| Formula | Space group | Case | Method | Remark | Result | measured |
|---|---|---|---|---|---|---|
| rutile-type SiO2 | - | [110] axis strained uniaxially by -2.4% | non-SCC DFTB (tight binding) | - | V/N 7.4 A^3/atom | unstrained SiO2 (P42/mnm): volume = 7.75 Å³/atom (diffraction) |
| Na2PtSi2 | P-3m1, no. 164 | - | PET-MAD-S 1.6 (machine-learned potential) | without LO-TO splitting | highest-frequency Γ mode without LO–TO splitting 660 cm-1 | - |
| NiPdGe | P-62m, no. 189 | - | DFT-PBE | - | V/N 13.8 A^3/atom | - |
| YN | P-6m2, no. 187 | - | DFT-r2SCAN | doubtful: it includes the strain energy of another functional's geometry | ΔE relative to the B1 phase 488.6 meV atom⁻¹ | - |